Computed values

With HSE06, we obtain for a sheet of CuF2 an E_vac − E_CBM of 4.96 eV.
Calculations on ordered HgSe0.5Te0.5 (R3m) with MS2 yield a volume of 31.8 A^3/atom.
Calculations on ordered Zr0.25Hf0.75Si (Pm) with PET-OMAD-S (machine-learned potential) (remark: without LO-TO splitting) yield a highest Γ-point phonon frequency of 397 cm⁻¹.
With LDA, we obtain for α-GeSe (Pnma) (-1.5% uniaxial strain along [001]) a CBM effective mass of 0.24 m_e.
Calculations on an atomically thin sheet of Ge2MoCrTe6 (-1% in-plane biaxial strain) with PBE yield a mean nearest-neighbour (NN) spacing of 2.621 Å, a separation of the outermost nuclei along the surface normal of 3.539 Å, a minimum first-shell distance around Ge of 2.417 Å and a largest Ge–ligand distance in the first coordination shell of 2.625 Å.
Calculations on HfSi5N8 (I-4) (+1.6% uniaxial strain along [001]) with PBE0@PBE yield a calculated lowest direct band-gap energy E_dir of 5.513 eV.
With LDA, we obtain for an atomically thin sheet of cobalt oxide CoO2 (uniaxial strain εyy = +1.6%, y in-plane and ⊥ shortest lattice vector) (remark: doubtful: the smearing may have much effect on the result) a spin polarization ratio near the Fermi energy of -58.57 % and a maximum site-projected spin moment of 0.689 μB.
With MACE-MPA-0 (machine-learned potential), we obtain for WMoN2 (C2/m) (-0.5% uniaxial strain along [010]) a strain energy per atom of 0.441 meV atom⁻¹ and a uniaxial stress (+ tensile, − compressive) of -2.834 GPa.
With PET-OMat-S (machine-learned potential), we obtain for the Co-Fe compound CoFe3 (P4/mmm) a volume of 11.5 A^3/atom.
Calculations on MoSi2-type HfPd2 ((001) biaxial strain, ε = +2.4%) with PET-OMAD-S (machine-learned potential) yield a volume of 16.9 A^3/atom.
Calculations on PdNiGeSi (Pm) with LDA (remark: doubtful: it includes the strain energy of another functional's geometry) yield a formation enthalpy of -0.47 eV atom⁻¹.
Calculations on the palladium platinum sulfide PdPtS2 (P-3m1) with SevenNet-0 (machine-learned potential) (remark: without LO-TO splitting) yield a highest Γ-point phonon frequency of 255 cm⁻¹.
With SevenNet-0 (machine-learned potential), we obtain for the strontium hafnium titanium oxide Sr3HfTi2O9 (P4/mmm) (at 16 GPa) a volume of 12.0 A^3/atom.
With PBE, we obtain for Fe3Al3Se4O4 (R3m) (cell parameters taken from Fe3Al3S4O4) a density of electronic states g(E) within roughly 0.4 eV on either side of the Fermi level of 0.405 states/eV per atom, a spin polarization ratio near the Fermi energy of -19.75 % and a maximum site-projected spin moment of 2.528 μB.
With PBEsol, we obtain for Li2GaAlGe2 (R3m) (+1.8% shear strain between [11-20] and [0001]) a calculated bandgap energy of 0.00 eV.
Calculations on ordered AlP0.5Sb0.5 (R3m) with HSE06 yield a calculated bandgap energy of 1.08 eV.
Experiment gives unstrained AlSb (zincblende, F-43m) a band gap of 1.65 eV. With PBEsol, we obtain for the aluminum antimonide AlSb (Cmcm) (ε_[010] = -3%, uniaxial) a calculated bandgap energy of 0.00 eV.
Calculations on hcp Sn (P6_3/mmc) with PBE (remark: doubtful) yield a mean Fermi velocity ⟨vF⟩ of 12.62 10⁵ m/s.
Experimentally, SiC (P3m1) has a volume of 10.35 Å³/atom (diffraction). With PET-MAD-S 1.6 (machine-learned potential), we obtain for 14H-SiC a volume of 10.4 A^3/atom.
With r2SCAN, we obtain for Al3As2Sb (Cm) ((001)-plane biaxial strain: +3%, cell clamped out of plane) a strain energy per atom of 21.17 meV atom⁻¹ and an avg. in-plane stress (+ = tension) of 4.261 GPa.
With PBEsol, we obtain for ZnGeO3 (R3c) (cell parameters taken from ZnSnO3) a mean nearest-neighbour (NN) spacing of 1.946 Å and an average Ge-site bond length (6 nearest neighbors) of 2.050 Å.
With LAK, we obtain for ScGaAl4N6 (Cm) a calculated lowest direct band-gap energy E_dir of 4.419 eV.
When unstrained Ge2Bi2Te5 (trigonal, P-3m1) is measured, the density is 7.244 g/cm³ (calculated from lattice parameters). With rev-vdW-DF2, we obtain for Ge2Bi2Te5 (R3m) ((0001) biaxial strain, ε = -0.5%) a cell parameter a of 4.266 Å, a c-axis lattice parameter of 54.16 Å, a crystal density of 7.010 g cm⁻³, a mean nearest-neighbour (NN) spacing of 2.983 Å, a minimum first-shell distance around Te of 2.840 Å and a largest Te–ligand distance in the first coordination shell of 3.287 Å.
In experiments on SrO2 (I4/mmm), the formation enthalpy is -633.4 kJ/mol (298 K). With revPBE, we obtain for the strontium oxide SrO2 (I4_1/amd) a formation enthalpy of -1.23 eV atom⁻¹.